Benchmark for Eu2O2Se (P-3m1)

### Lattice constant c
| source | value | notes |
|---|---|---|
| lab | 6.876 Å | single crystal, 100 K, single-crystal X-ray diffraction |
| PBEsol | 6.935 Å | calculated |

### Lattice constant a
| source | value | notes |
|---|---|---|
| lab | 3.902 Å | single crystal, 100 K, single-crystal X-ray diffraction |
| PBEsol | 3.867 Å | calculated |